DFT results

Within r²SCAN, monoclinic InAlCm2O6 (P2_1/c, monoclinic) is found to have a calculated smallest valence-to-conduction band separation at the same k-point of 3.72 eV.

monoclinic AgMg7 (C2/m, monoclinic) was studied in r²SCAN, where its formation energy per atom equals 0.0 eV/atom.

Within PBEsol+U+V (U and V by linear response), CoMnF6 (R-3) (element: Co) is found to have a maximum atomic moment m_max within PBEsol+U+V of 2.63 μ_B.

Within r²SCAN, orthorhombic PtBaKAs (Pnma, orthorhombic) is found to have a density ρ of 6.75 g/cm³, an E_coh of 3.71 eV/atom and a DOS at the Fermi level of 0.121 per eV per atom.

trigonal MgLi2S2 (P-3m1, trigonal) was studied in r2SCANh, where its magnetic moment equals 0.0 μB/atom.

tetragonal In5CsTe8 (I-4, tetragonal) was studied in r²SCAN, where its calculated smallest valence-to-conduction band separation at the same k-point equals 1.88 eV.

LiMnAs (P4/nmm) was studied in HSE06, where its mean atomic volume equals 19 A^3/atom. In the lab, it shows a volume of 18.72 Å³/atom (diffraction).

triclinic TcAgCl6 (P-1, triclinic) was studied in r2SCAN+rVV10, where its density ρ equals 3.88 g/cm³, its ΔE vs. competing phases equals -1 meV atom⁻¹, its E_coh equals 3.07 eV/atom and its DOS at the Fermi level equals 0.48 per eV per atom.

Within r²SCAN, hexagonal InAg4Gd (P6_3mc, hexagonal) is found to have a mean atomic volume of 20 A^3/atom.

orthorhombic IrRhO4 (Cmmm, orthorhombic) was studied in r²SCAN, where its density ρ equals 9.47 g/cm³, its ΔE vs. competing phases equals -8 meV atom⁻¹, its E_coh equals 4.97 eV/atom and its DOS at the Fermi level equals 0.43 per eV per atom.

Within HSE06, orthorhombic KXeTeF7 (Cmcm, orthorhombic) is found to have a calculated bandgap energy of 3.8 eV.

triclinic Fe6Mn2O11 (P1, triclinic) was studied in r2SCAN+rVV10, where its mean atomic volume equals 10 A^3/atom.